Simulation summary

Crystal & Symmetry & Case & Method & Cell volume per atom [A^3/atom] & expt. \\
\hline
c-BP & - & - & DFT (LDA) & 11.3 & volume 11.68 Å³/atom (diffraction) \\
sphalerite-type CdTe & - & under 3 GPa & PET-OMat-S (machine-learned potential) & 33.8 & CdTe (F-43m) at ambient pressure: volume 34.01 Å³/atom (diffraction) \\
pyrite-type OsSe2 & - & - & PET-OMAD-S (machine-learned potential) & 17.4 & volume 17.52 Å³/atom (diffraction) \\
Ga3 Ni2 & P-3m1, #164 & - & PET-OMAD-S (machine-learned potential) & 13.5 & volume 13.89 Å³/atom (diffraction) \\
AuIn2 & Fm-3m & at 4 GPa & DFT (PBEsol) & 22.1 & AuIn2 (Fm-3m) at ambient pressure: volume 22.91 Å³/atom (diffraction) \\
YInN2 & R-3m & - & DFT (PBEsol) & 13.4 & - \\
C2 K2 Pd1 & P-3m1, #164 & - & DFT (PBE) & 24.4 & - \\
B3 AlSb & - & - & DFT (PBEsol) & 29.3 & volume 28.86 Å³/atom (diffraction) \\